Computed values

compound & symmetry & case & method & remark & result & experiment \\
\hline
NiBiSe & P213 & (001) surface, 9.2 Å film & DFT (PBEsol) & - & work function φ 4.3 eV & - \\
SiGeS2Se2 & P21 & - & SevenNet-l3i5+D3(BJ) (machine-learned potential) & - & cell volume per atom 24 Å³ per atom & - \\
tetragonal Ta2MoGa intermetallic & P4/mmm, No. 123 & (110) surface plane, thickness t = 7.0 Å & rMS-RPBEl & doubtful: it includes the strain energy of another functional's geometry & surface formation energy 2.1 J/m^2 & - \\
tetragonal KLi2F3 (potassium lithium fluoride) & I4/mmm, No. 139 & neutral vacancy on the F sublattice (VF) (4-fold site), 54-atom cell, chemical potentials of the pure elements & mBEEF & doubtful: it includes the strain energy of another functional's geometry & formation enthalpy 7.2 eV & - \\
tetragonal MgMoPt6 intermetallic & P4/mmm, No. 123 & In incorporated on the Mg sublattice (InMg), 1/4 substitution & OFR2 & - & DOS within ~0.4 eV of E_F 0.704 states/eV per atom & - \\
trigonal Mg2Zn4SSe5 & P3m1, No. 156 & neutral Zn antisite on the Mg site (ZnMg) (site 1 of 2), 48-atom supercell & r2SCAN meta-GGA & - & mean outward displacement of first-shell atoms from the defect site -0.076 Å; maximum host-atom displacement Δr_max 0.116 Å & - \\
rhombohedral Mg2LaAu4Zn intermetallic & R-3m, No. 166 & (11-20) surface plane, thickness t = 11.3 Å & r2SCAN meta-GGA & - & computed E_gap 0.0 eV & - \\
monoclinic K2TaNbO6 (potassium tantalum niobium oxide) & Cm, No. 8 & Hf incorporated on the Ta sublattice (HfTa), 1/4 substitution & r2SCAN meta-GGA & - & substitution energy E_sub 0.9 eV & - \\
rhombohedral NiO (nickel oxide) & R-3m, No. 166 & Sc incorporated on the Ni sublattice (ScNi), 1/14 substitution & DFT (PBEsol) & - & unit-cell parameter a 2.939 Å; lattice constant c 7.158 Å; average distance from the dopant site to its 6 nearest neighbors 2.114 Å; relative change in mean atomic volume 2.104 % & - \\
trigonal Cs2ScCoBr6 (cesium scandium cobalt bromide) & P-3m1, No. 164 & - & DFT (PBEsol) & - & formation energy -1.6 eV/atom & - \\
tetragonal La2Y2Ge2O & I4/mmm, No. 139 & (100) surface plane, thickness t = 4.5 Å & r2SCAN meta-GGA & - & work function φ 3.0 eV & - \\
ordered GaTe0.5Se0.5 & - & neutral vacancy on the Te sublattice (VTe) in a sheet, 32-atom cell, chemical potentials of the pure elements & PET-OMat-S (machine-learned potential) & - & formation enthalpy 2.1 eV & - \\
FeCo7Ni4 & Cm & Cu substituting for Ni (next to 3 Co, 2 Fe and 7 Ni), 1 in 12 & DFT (PBEsol) & - & substitution energy E_sub 0.3 eV & - \\
tetragonal ordered Cd0.2Hg0.8Te & I-4, No. 82 & - & DFT (PBEsol) & - & computed electronic gap between occupied and empty levels 0.000 eV & - \\
tetragonal Li2HgSnTe4 (lithium mercury tin telluride) & I-42m, No. 121 & Sb incorporated on the Sn sublattice (SbSn), 1/4 substitution & MS1 & doubtful: it includes the strain energy of another functional's geometry & substitution energy E_sub 1.0 eV & - \\
monoclinic ScAu8Ga2 intermetallic & C2/m, No. 12 & (001) surface plane, thickness t = 6.5 Å & DFT (PBEsol) & - & work function φ 4.5 eV & - \\
tetragonal MgSc2Ge2 (magnesium scandium germanide) & P4/mbm, No. 127 & (101) surface plane, thickness t = 12.0 Å & DFT (PBEsol) & - & DOS within ~0.2 eV of E_F 0.469 states/eV per atom & - \\
monoclinic ZnAs2 (zinc arsenide) & P21/c, No. 14 & - & r2SCAN meta-GGA & - & computed maximum gap around the Fermi energy 0.511 eV; computed electronic gap between occupied and empty levels 0.511 eV & band gap 0.9 eV (298 K) \\
Li2ClBr & I-42d & - & DFT (PBEsol) & - & computed maximum gap around the Fermi energy 5.120 eV; computed electronic gap between occupied and empty levels 5.120 eV & - \\
Rh3BSn & I4/mcm & - & r2SCAN-L & - & DOS within ~0.2 eV of E_F 0.387 states/eV per atom & - \\
tetragonal Zr4FeCu3 intermetallic & P4/mmm, No. 123 & neutral vacancy on the Fe sublattice (VFe), 32-atom cell, chemical potentials of the pure elements & TM & doubtful: it includes the strain energy of another functional's geometry & formation enthalpy 1.2 eV & - \\
tetragonal Mg5Hf3 intermetallic & P4/mmm, No. 123 & - & PET-OMat-S (machine-learned potential) & - & cell volume per atom 22 Å³ per atom & - \\
cubic BaIn2O4 (barium indium oxide) & Fd-3m, No. 227 & - & DFT-LDA & - & computed E_gap 1.5 eV & BaIn2O4 (monoclinic, P21/c): band gap 2.8 eV (powder, diffuse reflectance) \\
tetragonal LiHg2GaTe4 (lithium mercury gallium telluride) & I-42m, No. 121 & - & PBEsol+D3(BJ) & - & formation energy -0.3 eV/atom & - \\